Calculated properties

At the LAK level, Sr2MgP2 (space group Ibam) shows a calculated smallest direct gap of 1.86 eV.
According to DFT (r2SCAN), CoTlLiS2 (space group P21/c, monoclinic) has a calculated smallest direct gap of 1.06 eV.
At the hybrid DFT (HSE06) level, CdSO3 (space group Pnma) shows a calculated smallest direct gap of 4.81 eV.
According to hybrid DFT (HSE06), TaGaCa2O6 (space group R-3, rhombohedral) has a calculated smallest direct gap of 6.21 eV, a ρ_calc of 6.14 g cm⁻³ and an energy relative to competing phases of 17 meV per atom.
At the hybrid DFT (HSE06) level, Bi2TeI (space group R-3m, rhombohedral) shows a calculated smallest direct gap of 0.28 eV.
According to hybrid DFT (HSE06), Mn2CaSb2 (space group I41md, tetragonal) has a calculated smallest direct gap of 1.05 eV and a ρ_calc of 4.80 g cm⁻³.
At the r2SCAN+rVV10 level, NpSI (space group Pmmn, orthorhombic) shows a calculated smallest direct gap of 1.37 eV.
According to hybrid DFT (HSE06), ThY2GeSe3 (space group Cc, monoclinic) has a calculated smallest direct gap of 0.79 eV.
At the hybrid DFT (HSE06) level, B9O (space group Cmcm, orthorhombic) shows a calculated smallest direct gap of 3.35 eV.
According to DFT (r2SCAN), BaRb2Po2 (space group P-3m1, trigonal) has a calculated smallest direct gap of 2.02 eV.
According to hybrid DFT (HSE06), K4Hf3Sn2S10 (space group P-1) has a calculated smallest direct gap of 1.74 eV.
At the r2SCAN+rVV10 level, Cs3TeBr (space group Cmcm) shows a calculated smallest direct gap of 1.93 eV.
At the r2SCAN+U level, UPO4Cl (space group Cmcm, orthorhombic) shows a calculated smallest direct gap of 1.64 eV.
At the hybrid DFT (HSE06) level, NaLaHg2F8 (space group I422) shows a calculated smallest direct gap of 4.48 eV.
At the hybrid DFT (HSE06) level, Zn4Li6O7 (space group R3, rhombohedral) shows a calculated smallest direct gap of 3.97 eV.
According to r2SCAN+rVV10, NbPS3 (space group R-3, rhombohedral) has a calculated smallest direct gap of 0.53 eV.
At the r2SCAN0 level, GeSi2O6 (space group C2, monoclinic) shows a calculated smallest direct gap of 8.35 eV, a ρ_calc of 3.23 g cm⁻³ and an energy relative to competing phases of 26 meV per atom.
According to r2SCAN0, beryllium carbonate (BeCO3) (space group Pma2, orthorhombic) has a calculated smallest direct gap of 9.36 eV, a ρ_calc of 2.28 g cm⁻³ and an energy relative to competing phases of 7 meV per atom.
According to hybrid DFT (HSE06), CrInSrO4 (space group Pnma, orthorhombic) has a calculated smallest direct gap of 3.88 eV.
According to r2SCAN+rVV10, VCl3 (space group R-3) has a calculated smallest direct gap of 0.54 eV. Experimentally, VCl3 (R-3) has a band gap of 2.08 eV (film, 1 layer, 4.3 K, scanning tunnelling spectroscopy).
According to r2SCAN+U, CrCdF5 (space group Immm, orthorhombic) has a calculated smallest direct gap of 3.29 eV.
According to DFT (r2SCAN), Si3O4F4 (space group I4/mcm, tetragonal) has a calculated smallest direct gap of 7.07 eV.
At the HSEsol level, NaMgSb (space group P4/nmm) shows a calculated smallest direct gap of 1.71 eV, a calculated band gap with SOC of 1.36 eV, a ρ_calc of 3.48 g cm⁻³ and an energy relative to competing phases of -119 meV per atom.
According to PBE0, Mg2BO3F (space group Pnma, orthorhombic) has a calculated smallest direct gap of 7.30 eV, a ρ_calc of 3.08 g cm⁻³ and an energy relative to competing phases of 5 meV per atom.